Calculated properties

hexagonal GaN (P63/mmc, #194); GW (G0W0 from PBE); computed electronic band gap 2.13 eV; vs measured: GaN (hexagonal, P63mc): band gap = 3.45 eV
GeSi3 (R3m), at 1 GPa; PET-OMAD-S (machine-learned potential); atomic volume 20.4 A^3/atom
hexagonal ReMoSe4 (P-6m2, #187); PBE+D3(BJ); atomic volume 19.4 A^3/atom
cubic Sb2Cr2O7 (Fd-3m, #227); r2SCAN meta-GGA; maximum site-projected spin moment 3.810 μB
trigonal Zr3Mn8Si (P3m1, #156), spins ferromagnetic; DFT (PBEsol); DOS near E_F (about ±0.4 eV) 1.214 states/eV per atom; near-E_F spin polarization 1.55 %; maximum site-projected spin moment 0.668 μB
monoclinic ordered In0.25Ga0.25Al0.5N (Pm, #6), +3% shear strain between [001] and [010]; DFT (PBE); energy difference ΔE with respect to the unstrained lattice 3.102 meV atom⁻¹; stress in shear 2.725 GPa
rhombohedral ordered InP0.25As0.5Sb0.25 (R3m, #160); DFT (PBEsol); ΔH_f -0.14 eV/atom
K2Mn2Sn2O7 (P-31m); PBE+U; ΔH_f -1.94 eV/atom
tetragonal CaPbTi2O6 (P4mm, #99); DFT (PBE); lattice parameter along the a axis 5.378 Å; c 4.644 Å; volumetric mass density 5.428 g/cm³; mean nearest-neighbour (NN) spacing 1.976 Å; distance from lead to the closest atom in its first coordination shell 2.489 Å; maximum first-shell bond length around lead 2.800 Å
rhombohedral NaAgClBr (R3m, #160), +3% biaxial strain in the (0001) plane; PBE+D3; lowest zone-center optical phonon frequency (negative if imaginary) 64.67 cm^-1
orthorhombic FeNbO4 (F222, #22); MACE-MPA-0 (machine-learned potential); atomic volume 13.0 A^3/atom; vs measured: FeNbO4 (P2/c): volume = 10.82 Å³/atom (diffraction)
wurtzite CdSe; HSE06@PBE; computed minimum direct band gap 1.302 eV; vs measured: band gap = 1.7 eV (hexagonal)
trigonal Mn2NiO3 (P-3m1, #164); DFT (PBE); computed electronic band gap 0.77 eV
orthorhombic Ir3CuAl12 (Pmm2, #25); r2SCAN+rVV10; computed electronic band gap 0.00 eV
monoclinic Ge2SiN4 (Pm, #6); HSE06@PBE; computed electronic band gap 4.40 eV
In6S2Se3Te4 (Cm); PBE+D3(BJ); ⟨d_NN⟩ (In site, 6-fold coordination) 2.997 Å
Bi2S3, sheet; HSE06@PBE; conduction band minimum below the vacuum level 5.18 eV
orthorhombic TmFeGe (Pmc21, #26); DFT (PBE); lattice parameter along the a axis 3.872 Å; b-axis lattice constant 7.988 Å; c 6.936 Å
rhombohedral ordered Sn0.5Ge0.5AlO3 (R3, #146); PBE+D3(BJ); m_e* 0.69 m_0
rhombohedral Sr3VMn2O9 (R-3m, #166); PBE+U; atomic volume 12.8 A^3/atom
orthorhombic CaPbZr2O6 (Amm2, #38); BLYP (remark: doubtful: it includes the strain energy of another functional's geometry); ΔH_f -3.04 eV/atom
cubic TiS2 (Pa-3, #205); HSE06 hybrid DFT; computed electronic band gap 0.00 eV; vs measured: TiS2 (1T, P-3m1): band gap = 0.17 eV
cubic PtCu3 (Pm-3m, #221); r2SCAN meta-GGA; ΔH_f -0.16 eV/atom; vs measured: formation enthalpy = -43.2 kJ/mol
orthorhombic Pb2BiTaO6 (Amm2, #38); DFT (PBEsol); m_e* 0.52 m_0